Computed values

Formula  Symmetry  Case  experiment  Theory  V/N [Å^3/atom]
PbS2  #58  -  -  HSE06  28.3
HfO2  #12  -  HfO2 (P21/c): volume 11.53 Å³/atom (diffraction)  r2SCAN  14.5
GaLa2Te  #166  -  -  optB88-vdW  33.0
half-Heusler PtSbSc  #216  biaxial ε_∥ = -3%, (110) plane  -  PBEsol  20.2
Hf4AlSnC2  P-6m2  -  -  LDA  16.3
CsLuO2  #194  -  -  r2SCAN  17.8
zinc-blende Si0.5Ge0.5  -  biaxial ε_∥ = +1%, (111) plane  -  Tersoff (force field)  21.6
Ga4V2Zr  #139  -  -  SG4  15.0
Cs2Li2O4Pt  #12  -  -  r2SCAN  14.6
Ce3LiNa2S6  #12  -  -  PBEsol  22.8
ordered Sn0.25Ge0.625Si0.125  #156  -  -  HISS  24.9
ordered Hf0.5Zr0.5O2  #119  at 7.5 GPa  -  MS-B86bl  13.7